Calculated properties

Task: estimate the hybrid DFT (HSE06) result for ordered Sr0.5Ca0.5PbO3 in R3, No. 146.
Answer: computed min. direct gap 2.96 eV

Task: estimate the DFT (r2SCAN) result for LaTaO4 in C2/c.
Answer: average volume per atom 13.8 Å3/atom
As measured, LaTaO4 (Cmc21) has a volume of 13.72 Å³/atom (diffraction).

Q: What does DFT (r2SCAN) give for GdBi3O6 (gadolinium bismuth oxide) in Ia-3, No. 206?
A: The ΔEf is -1.81 eV atom⁻¹.

Task: estimate the r²SCAN+rVV10 result for Cs2MgGeTe4 in Fddd, No. 70.
Answer: net spin moment 0.00 Bohr magnetons per atom

Task: estimate the r²SCAN+rVV10 result for a neutral Te vacancy in Sc5Bi4Te in I4/m (Te-rich).
Answer: E_form 4.25 eV

Q: What does DFT (r2SCAN) give for intermetallic Re4MnIr5 in Pmma, No. 51?
A: The spin polarization of the current (negative for minority spin) is 0.00 %, the lowest plasma frequency ωp along any direction is 1.68 eV, the highest Drude plasma frequency along any direction is 5.24 eV, the product of bulk resistivity and electron mean free path is 15.7 10⁻¹⁶ Ω m², the ρλ along the best axis is 9.3 10⁻¹⁶ Ω m² and the ρ0λ along the worst transport axis is 68.2 10⁻¹⁶ Ω m².

Task: estimate the DFT (r2SCAN) result for Ti2CN(001) in P4/nmm, No. 129.
Answer: electron work function 2.93 eV

Q: What does r²SCAN+rVV10 give for NaSr5Ni6Ir2Zn2Si2 in P-3m1, No. 164?
A: The mean surface energy of the equilibrium morphology is 0.61 J m⁻², the fraction of the Wulff shape covered by the predominant {hkl} family is 64 %, the degree of flatness of the equilibrium particle shape is 3.42, the elongation of the equilibrium crystal shape is 1, the Wadell sphericity of the Wulff polyhedron is 0.71 and the formation energy E_f of 5 nm NPs is -0.154 eV atom⁻¹.

Q: What does r²SCAN+rVV10 give for Na2MgHfTe4 in P2/m?
A: The modulus of rigidity (G) is 22 GPa and the elastic modulus is 56 GPa.

Task: estimate the a learned potential, on a structure that the potential relaxed and DFT didn't result for Sc5Zr4C6N2HF in R3m.
Answer: MLIP-relaxed volume (no DFT relaxation) 12.11 Å3/atom, MLIP formation energy (MLIP-relaxed structure, no DFT relaxation) -1.337 eV atom⁻¹ and ML-potential decomposition energy (negative if stable, structure relaxed by the potential and not by DFT) 54 meV/atom

Q: What does DFT (r2SCAN) give for TcGe2 (technetium germanide) in C2/m, No. 12?
A: The D_calc is 8.43 g/cm3, the E_hull (compound itself excluded from the hull) is 68 meV/atom, the cohesive energy Ec is 4.80 eV atom⁻¹ and the DOS at EF is 0.37 per eV per atom.

Task: estimate the r²SCAN+U result for TlFeO3 in Pnma.
Answer: highest magnetic moment on any atom 3.96 μ_B, magnetization 0.00 T and E(lowest non-FM order) − E(FM) -189 meV per magnetic atom